Calculated properties

In experiments on unstrained In2O3 (Ia-3), the band gap is 2.6 eV (298 K, indirect). HSE06@PBE predicts that In2O3 in R-3 (+5.4% shear strain between [0001] and [11-20]) has a calculated band gap of 2.59 eV.
HSE06@PBE predicts that ordered ZrS0.25Se1.75 in No. 6 has a calculated band gap of 1.19 eV.
PBE+D3 predicts that PbSnAs2 in R3m (remark: doubtful: the gap is so narrow that the bands may be crossed or inverted) has a calculated band gap of 0.12 eV.
In the lab, AgAlS2 (I-42d) shows a band gap of 3.13 eV (chalcopyrite). WC gives chalcopyrite silver thioaluminate a calculated band gap of 1.78 eV.
LAK predicts that Ti3MoIrCu5 in Amm2 (at 8 GPa) has a calculated band gap of 0.00 eV.
HSE06 predicts that Cd2SSe in P-6m2 (+2.4% biaxial strain in the (0001) plane) has a calculated band gap of 0.61 eV.
PBE predicts that BiNaP2Se6 in No. 4 (under biaxial strain of +1% in the (001) plane) has a calculated band gap of 1.64 eV.
Experiment gives Ni (Fm-3m) a band gap of 0 eV (a metal, no gap). PBE predicts that nickel in No. 225 (nonmagnetic calculation) has a calculated band gap of 0.00 eV.
LDA (VWN) predicts that CdPbSSe in No. 160 (+3% (0001) biaxial strain, out-of-plane dimension fixed) has a calculated band gap of 0.75 eV.
PBE gives Hf2TaNbC4 in C2/m (+3.38% shear strain between [010] and [100]) a calculated band gap of 0.00 eV.
PBE predicts that Ge2N4SiTi in No. 82 has a calculated band gap of 0.00 eV.
HSE06@PBE predicts that Al3AsP2 in No. 156 ([11-20], [1-100] shear strain component = +3.38%) has a calculated band gap of 1.81 eV.
Experimentally, PbHfO3 (perovskite, Pbam) has a band gap of 3.4 eV (optical measurement). HSE06 gives cubic perovskite lead hafnium oxide a calculated band gap of 3.52 eV.
In the lab, unstrained Au2Pb (Fd-3m) shows a band gap of 0 eV (a metal, no gap). MS2 gives cubic Laves phase Au2Pb (under biaxial strain of -1.6% in the (001) plane) a calculated band gap of 0.00 eV.
PBE gives Li2CaGeO4 in I-42m (-1.5% biaxial strain in the (001) plane) a calculated band gap of 4.48 eV.
vdW-DF predicts that Zn2GeSiN4 in Pc has a calculated band gap of 3.10 eV.
LAK predicts that ordered Si0.375Ge0.625 in No. 8 has a calculated band gap of 0.68 eV.
In experiments on unstrained SrSe (NaCl type, Fm-3m), the optical gap is 3.73 eV (300 K, absorption edge). PBEsol predicts that B1 strontium monoselenide (under biaxial strain of +3% in the (001) plane) has a calculated band gap of 2.09 eV.
HSE06@PBE gives ordered Ge0.5Si0.5O2 in No. 186 (external pressure of 10 GPa) a calculated band gap of 6.61 eV.
HSE06 predicts that AsIn3P2 in No. 44 (+4.5% uniaxial strain parallel to [100]) has a calculated band gap of 0.55 eV.
HSE06 gives Pb4S5Sb2Te2 in No. 166 (-2.4% uniaxial strain parallel to [1-100]) a calculated band gap of 0.63 eV.
Experimentally, unstrained CdSe (zincblende, F-43m) has a band gap of 1.7 eV (300 K). B3LYP gives zinc-blende cadmium(II) selenide (+3% uniaxial deformation along [001], cell otherwise fixed) a calculated band gap of 1.44 eV.
PBE0 gives CdZnO2 in P3m1 (+3% shear strain between [0001] and [1-100]) a calculated band gap of 1.96 eV.
In experiments on AgInMo2O8 (phase not stated), the optical gap is 2.25 eV (powder, nanostructure, hydrothermal nanosheets, UV-vis diffuse reflectance). HSE06@PBE predicts that AgInMo2O8 in I-4 has a calculated band gap of 2.58 eV.